Relaxed structures from a DFT study of Ag on Mo's site in MoS2 (R3m)

They can include metastable forms and reference structures, such as a clean host or a free molecule. Learned potentials proposed many of the starting structures, and made any amorphous part.

A periodic cell (AgMo15S32, charge -4, atomic moments summing to 0.8 μB), relaxed in r2SCAN+rVV10 with forces of up to 0.11 eV/Å left:
48
Lattice="6.3508 -3.6667 -6.1949 0 7.3333 -6.1949 6.3508 3.6667 6.1949" pbc="T T T"
S 6.317 -1.592 -7.816
S 4.778 0.981 -7.79
S 7.942 0.962 -7.773
S 3.235 3.64 -7.787
S 6.367 3.682 -7.789
S 1.738 6.266 -7.79
S 11.041 6.357 -7.78
Mo 4.739 -0.789 -6.203
Mo 7.912 -0.824 -6.193
Mo 3.225 1.855 -6.215
Mo 6.357 1.876 -6.215
Mo 9.509 1.852 -6.211
Mo 1.687 4.486 -6.201
Mo 11.062 4.541 -6.215
Mo 4.8 4.57 -6.211
Mo 7.93 4.583 -6.215
Mo 3.226 7.273 -6.186
Mo 6.361 7.324 -6.205
Mo 9.481 7.317 -6.213
S 4.774 0.993 -4.631
S 7.94 0.982 -4.638
S 3.243 3.629 -4.632
S 6.371 3.685 -4.642
S 9.507 3.66 -4.647
S 4.81 6.395 -4.638
S 7.934 6.407 -4.644
S 11.046 6.358 -4.646
S 6.313 -1.543 -4.547
S 1.789 6.231 -4.546
S 4.792 -0.925 -1.564
S 7.926 -0.921 -1.578
S 6.343 1.829 -1.558
S 4.761 4.571 -1.561
S 7.946 4.583 -1.563
S 3.155 7.32 -1.583
S 3.127 1.806 -1.526
S 9.55 1.828 -1.547
S 6.359 7.345 -1.545
Mo 4.745 2.735 -0.005
Mo 7.942 2.744 -0.012
Mo 6.349 5.498 -0.011
Ag 0.255 0.195 0.064
S 3.135 1.814 1.529
S 6.348 1.831 1.542
S 9.547 1.823 1.518
S 4.76 4.576 1.543
S 7.95 4.585 1.537
S 6.35 7.351 1.512

A periodic cell (AgMo15S32, charge +2, atomic moments summing to 0.7 μB), relaxed in r2SCAN+rVV10 with forces of up to 0.23 eV/Å left:
48
Lattice="6.3508 -3.6667 -6.1949 0 7.3333 -6.1949 6.3508 3.6667 6.1949" pbc="T T T"
S 1.786 6.336 -7.87
S 6.348 -1.622 -7.794
S 3.202 3.658 -7.762
S 6.349 3.687 -7.76
S 10.944 6.355 -7.806
S 4.747 0.966 -7.728
S 7.951 0.981 -7.736
S 9.492 3.663 -7.75
Mo 4.791 -0.842 -6.154
Mo 7.912 -0.84 -6.178
Mo 3.16 1.858 -6.187
Mo 6.348 1.884 -6.183
Mo 9.538 1.856 -6.184
Mo 1.633 4.597 -6.224
Mo 4.778 4.604 -6.201
Mo 7.913 4.601 -6.19
Mo 11.059 4.601 -6.204
Mo 9.475 7.309 -6.171
S 1.67 6.397 -4.659
S 6.352 -1.64 -4.576
S 4.744 0.99 -4.624
S 7.954 0.982 -4.629
S 3.182 3.687 -4.646
S 6.341 3.698 -4.624
S 9.505 3.676 -4.635
S 4.778 6.429 -4.63
S 7.888 6.422 -4.614
S 10.966 6.358 -4.582
S 4.818 -0.901 -1.576
S 7.897 -0.897 -1.555
S 4.769 4.599 -1.551
S 6.34 7.353 -1.56
S 9.549 1.848 -1.512
S 3.16 1.865 -1.543
S 6.357 1.869 -1.546
S 7.931 4.592 -1.546
Mo 3.225 -0.015 -0.027
Mo 6.346 0.036 0.007
Mo 4.761 2.771 0.009
Mo 7.944 2.769 0.021
Mo 6.349 5.524 0
S 3.152 1.839 1.54
S 6.35 7.383 1.529
S 9.544 1.842 1.57
S 6.345 1.863 1.574
S 4.775 4.602 1.57
S 7.924 4.607 1.573
Ag 6.401 3.595 5.935

A periodic cell (AgMo15S32, charge +1), relaxed in r2SCAN+rVV10 with forces of up to 0.16 eV/Å left:
48
Lattice="6.3508 -3.6667 -6.1949 0 7.3333 -6.1949 6.3508 3.6667 6.1949" pbc="T T T"
S 6.351 -1.618 -7.842
S 4.752 0.96 -7.757
S 6.352 3.67 -7.771
S 1.754 6.337 -7.803
S 10.949 6.329 -7.816
S 3.189 3.651 -7.739
Mo 4.794 -0.874 -6.214
Mo 7.916 -0.875 -6.203
Mo 6.354 1.861 -6.203
Mo 1.634 4.595 -6.171
Mo 4.788 4.579 -6.196
Mo 7.919 4.58 -6.201
Mo 11.074 4.597 -6.191
Mo 3.218 7.292 -6.204
Mo 9.49 7.291 -6.201
S 4.756 0.947 -4.651
S 6.359 -1.657 -4.594
S 7.956 0.953 -4.65
S 3.208 3.635 -4.642
S 9.505 3.641 -4.649
S 6.356 3.67 -4.632
S 10.923 6.315 -4.555
S 4.801 6.411 -4.631
S 7.904 6.409 -4.634
S 1.786 6.305 -4.546
S 4.806 -0.923 -1.564
S 7.903 -0.922 -1.566
S 6.354 1.84 -1.564
S 9.542 1.825 -1.551
S 1.605 4.621 -1.561
S 4.781 4.58 -1.564
S 7.929 4.579 -1.563
S 3.163 7.312 -1.551
S 3.165 1.827 -1.55
S 6.358 7.356 -1.535
Ag 0.009 0.02 -0.003
Mo 6.354 0.016 -0.002
Mo 4.764 2.749 -0.005
Mo 7.945 2.749 -0.005
Mo 3.189 5.496 -0.007
Mo 6.354 5.506 0.002
Mo 9.52 5.495 -0.005
S 3.163 1.827 1.535
S 9.549 1.828 1.533
S 6.354 1.843 1.557
S 4.776 4.576 1.56
S 7.933 4.576 1.56
S 6.349 7.347 1.552

A periodic cell (AgMo15S32, charge +1), relaxed in r2SCAN+rVV10 with forces of up to 0.21 eV/Å left:
48
Lattice="6.3508 -3.6667 -6.1949 0 7.3333 -6.1949 6.3508 3.6667 6.1949" pbc="T T T"
S 4.774 0.962 -7.797
S 6.381 3.67 -7.776
S 4.837 6.389 -7.777
S 7.925 6.388 -7.776
S 3.196 3.67 -7.735
S 1.693 6.407 -7.673
S 11.068 6.408 -7.671
Mo 4.813 -0.885 -6.28
Mo 3.203 1.821 -6.214
Mo 6.382 1.84 -6.236
Mo 4.815 4.568 -6.196
Mo 7.948 4.569 -6.195
Mo 3.293 7.307 -6.219
Mo 9.468 7.307 -6.217
Mo 1.697 4.567 -6.106
Mo 11.066 4.567 -6.106
S 6.383 -1.801 -4.728
S 4.797 0.904 -4.688
S 7.967 0.904 -4.689
S 3.276 3.598 -4.616
S 6.381 3.642 -4.645
S 9.487 3.598 -4.615
S 4.833 6.405 -4.63
S 7.925 6.405 -4.629
S 1.878 6.265 -4.466
S 10.884 6.264 -4.465
S 0.03 2.002 -1.679
S 3.207 1.815 -1.597
S 6.381 1.831 -1.592
S 9.553 1.813 -1.593
S 1.637 4.631 -1.604
S 4.816 4.597 -1.572
S 7.946 4.596 -1.571
S 3.214 7.337 -1.54
S 6.381 7.392 -1.471
Mo 1.601 2.783 -0.088
Mo 6.382 0.001 -0.026
Mo 4.792 2.745 -0.039
Mo 7.971 2.745 -0.038
Mo 3.21 5.489 -0.02
Mo 6.382 5.505 0.017
Ag 6.381 10.655 0.187
S 3.184 1.829 1.496
S 6.38 1.841 1.523
S 9.578 1.828 1.499
S 4.791 4.56 1.544
S 7.971 4.56 1.544
S 6.381 7.319 1.604

A periodic cell (AgMo15S32, charge -2, atomic moments summing to 2.5 μB), relaxed in r2SCAN+rVV10:
48
Lattice="6.3508 -3.6667 -6.1949 0 7.3333 -6.1949 6.3508 3.6667 6.1949" pbc="T T T"
Ag 6.345 3.669 -12.042
S 6.352 -1.684 -7.768
S 4.763 0.943 -7.754
S 7.941 0.943 -7.755
S 3.201 3.65 -7.755
S 6.352 3.666 -7.771
S 9.503 3.651 -7.756
S 1.713 6.348 -7.759
S 10.991 6.347 -7.761
S 4.788 6.409 -7.752
S 7.917 6.408 -7.752
Mo 4.771 -0.851 -6.185
Mo 7.935 -0.85 -6.185
Mo 3.185 1.837 -6.2
Mo 9.519 1.838 -6.201
Mo 6.352 1.858 -6.2
Mo 1.653 4.556 -6.187
Mo 4.79 4.573 -6.199
Mo 7.915 4.574 -6.199
Mo 11.051 4.555 -6.187
Mo 3.24 7.297 -6.177
Mo 6.353 7.329 -6.189
Mo 9.465 7.297 -6.177
S 4.759 0.966 -4.632
S 7.946 0.966 -4.633
S 3.216 3.637 -4.633
S 9.488 3.636 -4.633
S 6.352 3.668 -4.631
S 4.81 6.396 -4.623
S 7.895 6.396 -4.622
S 6.354 -1.592 -4.538
S 1.805 6.291 -4.525
S 10.897 6.287 -4.523
S 4.772 4.579 -1.555
S 7.933 4.579 -1.554
S 3.152 1.818 -1.524
S 6.352 1.832 -1.548
S 9.553 1.818 -1.524
S 6.352 7.366 -1.529
Mo 4.762 2.748 0.006
Mo 7.942 2.748 0.006
Mo 6.352 5.506 0.005
S 3.163 1.83 1.549
S 9.541 1.83 1.548
S 6.352 7.354 1.542
S 6.352 1.835 1.562
S 4.766 4.584 1.557
S 7.938 4.584 1.557

A periodic cell (AgMo15S32, charge -3), relaxed in r2SCAN+rVV10 with forces of up to 0.12 eV/Å left:
48
Lattice="6.3508 -3.6667 -6.1949 0 7.3333 -6.1949 6.3508 3.6667 6.1949" pbc="T T T"
S 6.352 -1.606 -7.806
S 4.764 0.979 -7.777
S 7.943 0.974 -7.772
S 3.208 3.647 -7.763
S 6.353 3.679 -7.787
S 1.751 6.296 -7.799
S 10.964 6.301 -7.803
Mo 4.78 -0.819 -6.208
Mo 7.923 -0.824 -6.202
Mo 3.197 1.843 -6.204
Mo 9.511 1.843 -6.203
Mo 6.353 1.876 -6.209
Mo 1.661 4.537 -6.188
Mo 11.049 4.542 -6.195
Mo 4.795 4.572 -6.204
Mo 7.913 4.573 -6.207
Mo 3.224 7.284 -6.19
Mo 9.482 7.286 -6.203
Ag 6.383 -3.629 -6.148
S 6.348 -1.578 -4.576
S 4.769 0.978 -4.635
S 7.937 0.978 -4.634
S 3.224 3.636 -4.633
S 9.488 3.642 -4.636
S 6.356 3.679 -4.631
S 1.776 6.286 -4.557
S 10.941 6.298 -4.573
S 4.803 6.402 -4.636
S 7.913 6.403 -4.64
S 4.792 -0.925 -1.561
S 7.909 -0.926 -1.567
S 6.35 1.834 -1.558
S 4.768 4.577 -1.556
S 7.937 4.58 -1.559
S 3.149 7.312 -1.569
S 3.141 1.812 -1.532
S 9.563 1.816 -1.542
S 6.356 7.352 -1.529
Mo 6.355 0.001 -0.006
Mo 4.755 2.739 -0.003
Mo 7.95 2.741 -0.008
Mo 6.353 5.497 0.003
S 3.141 1.819 1.529
S 6.356 1.837 1.549
S 9.564 1.817 1.519
S 6.352 7.353 1.532
S 4.763 4.574 1.556
S 7.944 4.573 1.553

A periodic cell (AgMo15S32, charge -4, atomic moments summing to 0.9 μB), relaxed in r2SCAN+rVV10 with forces of up to 0.11 eV/Å left:
48
Lattice="6.3508 -3.6667 -6.1949 0 7.3333 -6.1949 6.3508 3.6667 6.1949" pbc="T T T"
S 6.348 -1.617 -7.807
S 4.77 0.97 -7.779
S 7.937 0.967 -7.775
S 3.215 3.647 -7.771
S 9.495 3.649 -7.77
S 6.354 3.677 -7.785
S 1.739 6.302 -7.794
S 10.978 6.314 -7.792
Mo 4.764 -0.814 -6.202
Mo 7.935 -0.82 -6.199
Mo 3.209 1.849 -6.207
Mo 9.5 1.849 -6.206
Mo 6.353 1.871 -6.211
Mo 1.668 4.519 -6.194
Mo 11.043 4.526 -6.196
Mo 4.794 4.572 -6.206
Mo 7.915 4.574 -6.207
Mo 3.24 7.291 -6.191
Mo 6.354 7.323 -6.201
Mo 9.465 7.296 -6.196
Ag 6.387 -3.609 -6.14
S 6.347 -1.582 -4.569
S 4.773 0.977 -4.632
S 7.934 0.976 -4.634
S 3.226 3.638 -4.632
S 9.486 3.644 -4.634
S 6.355 3.677 -4.636
S 1.771 6.287 -4.561
S 10.952 6.303 -4.576
S 4.802 6.397 -4.633
S 7.91 6.399 -4.633
S 4.793 -0.928 -1.567
S 7.914 -0.928 -1.57
S 6.351 1.831 -1.556
S 4.764 4.578 -1.557
S 7.941 4.58 -1.557
S 3.142 1.812 -1.531
S 9.56 1.815 -1.535
S 6.354 7.354 -1.531
Mo 4.753 2.739 -0.004
Mo 7.949 2.741 -0.006
Mo 6.352 5.5 -0.001
S 3.143 1.817 1.527
S 6.353 1.834 1.548
S 9.56 1.818 1.523
S 4.759 4.578 1.55
S 7.947 4.578 1.548
S 6.353 7.356 1.525

A periodic cell (AgMo31S64, atomic moments summing to 2.5 μB), relaxed in r2SCAN+rVV10 with forces of up to 0.11 eV/Å left:
96
Lattice="-12.7017 0 0 -6.3508 -11 0 -6.3508 -3.6667 12.3898" pbc="T T T"
Mo -12.706 -5.493 0.004
Mo -9.529 -5.491 0
Mo -3.174 -5.489 0
Mo -11.053 -2.773 0.008
Mo -7.916 -2.755 0.001
Mo -4.784 -2.754 0.001
Mo -1.647 -2.774 0.009
Ag -12.7 -0.216 0.045
Mo -9.467 -0.034 0.001
Mo -3.235 -0.03 0.002
S -15.905 -9.172 1.535
S -9.502 -9.167 1.535
S -12.7 -3.652 1.548
S -12.704 -9.154 1.554
S -6.353 -9.009 1.583
S -14.291 -6.418 1.557
S -11.118 -6.418 1.557
S -7.945 -6.378 1.552
S -4.757 -6.38 1.554
S -9.493 -3.686 1.566
S -6.35 -3.662 1.569
S -3.205 -3.684 1.567
S -10.944 -0.998 1.627
S -1.754 -0.994 1.629
S -7.896 -0.925 1.564
S -4.803 -0.924 1.564
S -19.053 -10.995 4.637
S -15.874 -10.997 4.643
S -12.701 -10.996 4.64
S -9.529 -10.997 4.643
S -17.464 -8.244 4.641
S -14.291 -8.246 4.64
S -11.112 -8.246 4.639
S -7.939 -8.244 4.641
S -15.878 -5.495 4.641
S -12.701 -5.494 4.639
S -9.525 -5.495 4.641
S -6.351 -5.496 4.643
S -14.291 -2.746 4.642
S -11.112 -2.746 4.642
S -7.938 -2.745 4.644
S -4.764 -2.745 4.643
Mo -19.053 -12.829 6.194
Mo -15.877 -12.83 6.197
Mo -12.702 -12.827 6.197
Mo -9.528 -12.83 6.197
Mo -17.465 -10.079 6.193
Mo -14.289 -10.079 6.194
Mo -11.116 -10.078 6.194
Mo -7.94 -10.079 6.193
Mo -15.878 -7.328 6.195
Mo -12.702 -7.328 6.192
Mo -9.527 -7.328 6.195
Mo -6.351 -7.329 6.195
Mo -14.29 -4.579 6.195
Mo -11.114 -4.579 6.195
Mo -7.939 -4.579 6.197
Mo -4.764 -4.579 6.197
S -19.053 -10.996 7.747
S -17.465 -8.247 7.75
S -14.289 -8.245 7.748
S -11.115 -8.245 7.748
S -7.939 -8.246 7.75
S -15.875 -5.497 7.75
S -12.702 -5.497 7.748
S -15.877 -10.995 7.751
S -12.702 -10.992 7.75
S -9.527 -10.995 7.751
S -9.528 -5.497 7.75
S -6.351 -5.497 7.753
S -14.289 -2.746 7.751
S -11.115 -2.746 7.751
S -7.938 -2.745 7.753
S -4.764 -2.745 7.753
S -22.25 -12.842 10.846
S -19.054 -12.82 10.833
S -15.858 -12.837 10.847
S -12.704 -12.658 10.777
S -20.637 -10.08 10.835
S -17.471 -10.08 10.836
S -14.299 -10.035 10.83
S -11.104 -10.037 10.828
S -15.852 -7.347 10.832
S -12.7 -7.325 10.82
S -9.547 -7.343 10.829
S -17.32 -4.652 10.795
S -14.251 -4.592 10.827
S -11.149 -4.591 10.827
S -8.078 -4.648 10.794
S -19.05 -7.313 10.857
Mo -19.052 -14.656 12.388
Mo -20.65 -11.913 12.387
Mo -17.462 -11.913 12.388
Mo -14.268 -11.852 12.377
Mo -11.138 -11.851 12.376
Mo -12.7 -9.133 12.386

A periodic cell (AgMo31S64, charge -3), relaxed in r2SCAN+rVV10:
96
Lattice="-12.7017 0 0 -6.3508 -11 0 -6.3508 -3.6667 12.3898" pbc="T T T"
Ag -18.828 -10.841 0.03
Mo -14.313 -8.259 0.001
Mo -11.118 -8.25 0.001
Mo -4.803 -8.167 0.005
Mo -7.953 -8.129 0.003
Mo -12.707 -5.502 0.002
Mo -9.508 -5.481 -0.001
Mo -3.179 -5.485 -0.001
Mo -11.03 -2.818 0.003
Mo -7.907 -2.761 -0.001
Mo -1.628 -2.77 0.002
Mo -9.491 -0.064 0.003
Mo -6.347 0.001 -0.001
Mo -3.207 -0.021 0.001
S -15.925 -9.188 1.534
S -9.507 -9.169 1.535
S -12.7 -3.65 1.537
S -12.712 -9.162 1.553
S -6.39 -8.905 1.648
S -14.297 -6.423 1.552
S -11.116 -6.416 1.554
S -4.755 -6.359 1.558
S -7.946 -6.344 1.571
S -9.476 -3.698 1.572
S -6.337 -3.651 1.571
S -3.19 -3.674 1.557
S -10.936 -1.066 1.633
S -1.69 -0.976 1.592
S -7.897 -0.925 1.556
S -4.78 -0.914 1.554
S -19.044 -10.993 4.619
S -15.867 -10.999 4.626
S -12.692 -10.996 4.627
S -9.518 -10.998 4.624
S -17.457 -8.241 4.627
S -14.284 -8.246 4.628
S -11.101 -8.245 4.629
S -7.93 -8.241 4.63
S -15.87 -5.494 4.626
S -12.692 -5.492 4.628
S -9.516 -5.496 4.63
S -6.342 -5.495 4.636
S -14.283 -2.744 4.623
S -11.101 -2.747 4.628
S -7.93 -2.745 4.635
S -4.755 -2.745 4.634
Mo -22.218 -12.827 6.184
Mo -15.87 -12.827 6.187
Mo -12.694 -12.824 6.189
Mo -17.455 -10.078 6.179
Mo -14.281 -10.08 6.184
Mo -11.105 -10.079 6.184
Mo -7.932 -10.078 6.179
Mo -19.045 -7.329 6.187
Mo -15.87 -7.325 6.184
Mo -12.693 -7.329 6.181
Mo -9.517 -7.325 6.188
Mo -17.452 -4.58 6.19
Mo -14.284 -4.578 6.183
Mo -11.103 -4.579 6.186
Mo -7.935 -4.58 6.191
Mo -12.693 -1.828 6.177
S -19.043 -10.995 7.733
S -15.869 -10.993 7.743
S -12.693 -10.991 7.744
S -9.517 -10.994 7.741
S -17.455 -8.246 7.742
S -14.28 -8.244 7.737
S -11.107 -8.244 7.74
S -7.931 -8.247 7.743
S -15.865 -5.495 7.745
S -12.694 -5.497 7.739
S -6.343 -5.495 7.749
S -14.279 -2.745 7.739
S -11.108 -2.745 7.742
S -7.931 -2.745 7.748
S -4.754 -2.744 7.747
S -9.519 -5.495 7.75
S -19.063 -12.827 10.839
S -12.741 -12.601 10.777
S -20.645 -10.09 10.839
S -17.468 -10.083 10.838
S -14.296 -10.015 10.82
S -11.106 -10.032 10.833
S -15.83 -7.36 10.82
S -12.689 -7.316 10.817
S -9.537 -7.338 10.832
S -17.298 -4.726 10.772
S -14.253 -4.592 10.835
S -11.127 -4.58 10.834
S -8.034 -4.64 10.807
S -22.278 -12.855 10.862
S -15.857 -12.835 10.857
S -19.05 -7.316 10.859
Mo -12.701 -9.119 12.388
Mo -11.126 -6.417 12.388

A periodic cell (AgMo31S64, charge -1, atomic moments summing to 3.3 μB), relaxed in r2SCAN+rVV10:
96
Lattice="-12.7017 0 0 -6.3508 -11 0 -6.3508 -3.6667 12.3898" pbc="T T T"
Mo -14.291 -8.247 0.001
Mo -11.112 -8.246 0.001
Mo -12.701 -5.5 0.008
Mo -9.525 -5.491 0.002
Mo -3.177 -5.491 0.002
Mo -11.056 -2.787 0.021
Mo -7.92 -2.756 0.004
Mo -4.78 -2.755 0.004
Mo -1.645 -2.786 0.02
Mo -9.454 -0.026 0.009
Mo -6.35 0 0.001
Mo -3.248 -0.025 0.009
Ag -12.7 -0.248 0.104
S -15.899 -9.165 1.537
S -9.504 -9.165 1.537
S -12.701 -9.159 1.556
S -6.352 -9.035 1.577
S -14.29 -6.419 1.559
S -11.113 -6.419 1.56
S -7.941 -6.385 1.557
S -4.761 -6.385 1.556
S -12.702 -3.662 1.555
S -9.491 -3.689 1.573
S -6.35 -3.667 1.566
S -3.21 -3.689 1.573
S -7.897 -0.929 1.571
S -4.804 -0.929 1.572
S -10.942 -0.998 1.652
S -1.76 -0.998 1.651
S -19.052 -10.998 4.64
S -15.875 -10.997 4.645
S -12.701 -10.997 4.644
S -9.529 -10.997 4.645
S -17.465 -8.247 4.641
S -14.291 -8.248 4.642
S -11.112 -8.248 4.643
S -7.938 -8.247 4.642
S -15.878 -5.498 4.644
S -12.701 -5.497 4.643
S -9.525 -5.498 4.645
S -6.351 -5.497 4.645
S -11.113 -2.75 4.645
S -14.29 -2.75 4.645
S -7.938 -2.747 4.646
S -4.764 -2.747 4.646
Mo -19.052 -12.831 6.197
Mo -15.876 -12.831 6.199
Mo -12.701 -12.829 6.201
Mo -9.526 -12.831 6.199
Mo -17.465 -10.081 6.196
Mo -14.288 -10.081 6.198
Mo -11.115 -10.081 6.199
Mo -7.938 -10.081 6.197
Mo -15.878 -7.332 6.198
Mo -12.701 -7.332 6.196
Mo -9.525 -7.332 6.198
Mo -6.351 -7.332 6.197
Mo -14.289 -4.583 6.199
Mo -11.114 -4.583 6.199
Mo -7.938 -4.581 6.2
Mo -4.763 -4.581 6.2
S -19.052 -10.998 7.751
S -15.877 -10.997 7.754
S -12.702 -10.995 7.754
S -9.526 -10.997 7.754
S -17.466 -8.248 7.754
S -14.289 -8.247 7.752
S -11.114 -8.247 7.752
S -7.937 -8.248 7.754
S -15.877 -5.499 7.753
S -12.702 -5.5 7.752
S -9.526 -5.499 7.753
S -6.351 -5.498 7.755
S -14.289 -2.749 7.754
S -11.114 -2.748 7.754
S -7.938 -2.747 7.757
S -4.764 -2.747 7.757
S -19.052 -12.826 10.836
S -12.702 -12.682 10.781
S -20.636 -10.081 10.838
S -17.469 -10.081 10.837
S -14.296 -10.041 10.826
S -11.107 -10.042 10.827
S -15.856 -7.341 10.833
S -12.701 -7.328 10.826
S -9.546 -7.341 10.833
S -17.348 -4.632 10.815
S -14.258 -4.595 10.828
S -11.145 -4.595 10.827
S -8.054 -4.63 10.816
S -22.244 -12.84 10.852
S -15.861 -12.84 10.851
S -19.052 -7.316 10.868
Mo -14.281 -11.852 12.377
Mo -11.123 -11.853 12.377
Mo -12.702 -9.143 12.386

A periodic cell (AgMo31S64, charge +1), relaxed in r2SCAN+rVV10:
96
Lattice="-12.7017 0 0 -6.3508 -11 0 -6.3508 -3.6667 12.3898" pbc="T T T"
Mo -12.701 -5.491 0
Mo -4.784 -2.759 -0.001
Mo -11.057 -2.744 0.006
Mo -1.644 -2.744 0.006
S -15.904 -9.176 1.532
S -9.499 -9.178 1.532
S -7.949 -6.385 1.549
S -4.754 -6.386 1.548
S -12.702 -3.635 1.544
S -7.907 -0.917 1.55
S -4.795 -0.917 1.55
S -12.701 -9.152 1.556
S -6.351 -9.009 1.584
S -14.282 -6.418 1.559
S -11.121 -6.419 1.559
S -9.503 -3.689 1.554
S -6.351 -3.663 1.569
S -3.199 -3.689 1.553
S -10.965 -1 1.606
S -1.74 -1.001 1.607
S -19.053 -10.997 4.629
S -15.877 -10.998 4.631
S -12.702 -10.997 4.63
S -9.527 -10.998 4.631
S -17.466 -8.246 4.631
S -14.291 -8.248 4.63
S -11.112 -8.248 4.63
S -7.938 -8.246 4.631
S -15.877 -5.497 4.631
S -12.702 -5.496 4.631
S -9.526 -5.497 4.631
S -6.351 -5.498 4.634
S -14.291 -2.747 4.632
S -11.113 -2.747 4.632
S -7.94 -2.746 4.634
S -4.762 -2.746 4.634
Mo -15.878 -12.829 6.187
Mo -12.702 -12.829 6.186
Mo -9.525 -12.829 6.187
Mo -17.465 -10.08 6.184
Mo -14.29 -10.08 6.184
Mo -11.113 -10.08 6.184
Mo -7.939 -10.08 6.184
Mo -15.878 -7.332 6.184
Mo -12.701 -7.331 6.183
Mo -9.525 -7.332 6.185
Mo -6.351 -7.332 6.187
Mo -14.289 -4.58 6.184
Mo -11.114 -4.58 6.185
Mo -7.939 -4.58 6.186
Mo -4.762 -4.58 6.186
Mo -12.702 -1.831 6.184
S -19.053 -10.997 7.738
S -15.878 -10.996 7.741
S -12.702 -10.992 7.735
S -9.526 -10.996 7.741
S -17.465 -8.248 7.741
S -14.289 -8.247 7.737
S -11.114 -8.247 7.738
S -7.939 -8.248 7.742
S -15.875 -5.499 7.735
S -12.702 -5.498 7.737
S -9.529 -5.499 7.736
S -6.351 -5.497 7.741
S -14.289 -2.748 7.741
S -11.115 -2.747 7.741
S -7.939 -2.747 7.741
S -4.763 -2.747 7.741
S -12.702 -12.588 10.716
S -17.27 -4.692 10.736
S -8.134 -4.692 10.736
S -22.241 -12.838 10.843
S -19.052 -12.818 10.825
S -15.863 -12.838 10.842
S -20.63 -10.082 10.828
S -17.474 -10.082 10.827
S -14.304 -10.035 10.828
S -11.1 -10.035 10.829
S -15.852 -7.357 10.833
S -9.551 -7.358 10.834
S -12.702 -7.328 10.817
S -14.249 -4.589 10.831
S -11.155 -4.589 10.83
S -19.053 -7.308 10.853
Ag -6.352 -3.656 12.019
Mo -19.053 -14.651 12.384
Mo -20.643 -11.914 12.385
Mo -17.46 -11.914 12.385
Mo -14.26 -11.862 12.379
Mo -11.144 -11.865 12.379
Mo -22.218 -9.168 12.385
Mo -15.888 -9.168 12.385
Mo -12.702 -9.138 12.386
Mo -14.269 -6.425 12.388
Mo -15.85 -3.712 12.385
Mo -9.555 -3.712 12.384

A periodic cell (AgMo31S64, charge -2, atomic moments summing to 2.4 μB), relaxed in r2SCAN+rVV10:
96
Lattice="-12.7017 0 0 -6.3508 -11 0 -6.3508 -3.6667 12.3898" pbc="T T T"
Ag -18.77 -10.766 0.001
Mo -11.106 -8.25 0.004
Mo -14.288 -8.246 0.004
Mo -7.949 -8.136 0.006
Mo -4.761 -8.139 0.006
Mo -12.701 -5.505 0.003
Mo -9.517 -5.477 0.001
Mo -6.35 -5.455 0.001
Mo -3.181 -5.478 0.001
Mo -14.308 -2.785 0.005
Mo -11.084 -2.821 0.001
Mo -7.924 -2.747 0
Mo -4.774 -2.744 0
Mo -9.465 -0.037 0.007
Mo -6.351 0.001 0.001
Mo -3.209 -0.044 0.004
S -15.893 -9.165 1.538
S -9.497 -9.177 1.537
S -12.704 -3.67 1.548
S -12.697 -9.159 1.557
S -6.36 -8.937 1.641
S -14.291 -6.414 1.557
S -11.109 -6.417 1.557
S -7.942 -6.347 1.573
S -4.757 -6.348 1.57
S -9.505 -3.671 1.57
S -3.188 -3.666 1.562
S -6.348 -3.645 1.565
S -11 -0.995 1.609
S -1.669 -0.961 1.576
S -7.906 -0.924 1.569
S -4.787 -0.921 1.564
S -19.05 -10.988 4.628
S -15.873 -10.99 4.634
S -12.698 -10.989 4.635
S -9.523 -10.99 4.631
S -17.461 -8.236 4.636
S -14.287 -8.238 4.634
S -11.108 -8.238 4.634
S -7.937 -8.235 4.637
S -15.874 -5.487 4.637
S -12.698 -5.487 4.634
S -9.523 -5.488 4.638
S -6.348 -5.489 4.64
S -14.287 -2.738 4.632
S -11.11 -2.74 4.636
S -7.936 -2.74 4.639
S -4.76 -2.739 4.637
Mo -19.05 -12.821 6.188
Mo -15.874 -12.822 6.191
Mo -12.698 -12.821 6.193
Mo -9.522 -12.821 6.188
Mo -17.462 -10.072 6.188
Mo -14.286 -10.072 6.189
Mo -11.11 -10.072 6.189
Mo -7.935 -10.073 6.187
Mo -15.873 -7.321 6.191
Mo -12.698 -7.322 6.188
Mo -9.524 -7.32 6.193
Mo -6.348 -7.322 6.193
Mo -14.286 -4.571 6.19
Mo -11.11 -4.573 6.192
Mo -7.936 -4.572 6.196
Mo -4.76 -4.572 6.194
S -19.05 -10.988 7.743
S -15.874 -10.988 7.746
S -12.698 -10.985 7.744
S -9.523 -10.989 7.745
S -17.461 -8.24 7.747
S -14.285 -8.238 7.744
S -11.112 -8.238 7.745
S -7.936 -8.24 7.748
S -15.872 -5.488 7.747
S -12.699 -5.49 7.745
S -14.286 -2.737 7.746
S -11.112 -2.738 7.747
S -4.76 -2.737 7.749
S -9.524 -5.488 7.751
S -6.349 -5.489 7.753
S -7.936 -2.739 7.751
S -19.048 -12.824 10.84
S -12.712 -12.62 10.771
S -20.641 -10.083 10.839
S -17.46 -10.086 10.84
S -14.293 -10.018 10.822
S -11.108 -10.019 10.825
S -19.056 -7.338 10.846
S -15.856 -7.34 10.822
S -12.699 -7.312 10.825
S -9.535 -7.331 10.831
S -17.362 -4.663 10.799
S -14.261 -4.588 10.826
S -11.136 -4.585 10.83
S -8.011 -4.619 10.832
S -22.244 -12.832 10.863
S -15.848 -12.842 10.863
